DFT results

* Rb2NbO3F [I4mm, #107]: LAK harmonic mean of the directional hole effective masses 1.700 m₀
* Ca2PdRh3Ge2P2 [C2, #5]: PBEsol+DMFT theoretical E_g 0.00 eV
* Ni4In5 [I4/mmm]: PBEsol+DMFT theoretical E_g 0.00 eV
* Zr6RuRh [I4/mmm], -2.4% biaxial strain in the (001) plane: GGA-PBEsol density of electronic states g(E) within roughly 0.2 eV on either side of the Fermi level 0.927 states/eV per atom, E_strain 13.48 meV/atom, mean in-plane normal stress in the tension-positive convention -4.460 GPa
* Li5PS4Cl2 [Amm2, #38]: MACE-MPA-0 (machine-learned potential) E_f -1.25 eV/atom
* NaCaLuF6 [P3, #143]: PET-MAD-S 1.6 (machine-learned potential) (remark: without LO-TO splitting) ω_max(Γ) 434 1/cm
* La6InSn2 [P-62m]: GGA-PBEsol average volume per atom 32.0 A^3/atom
* NiAs-type PtSn [P63/mmc]: AM05 average volume per atom 20.0 A^3/atom; vs experiment: volume = 19.81 Å³/atom (diffraction)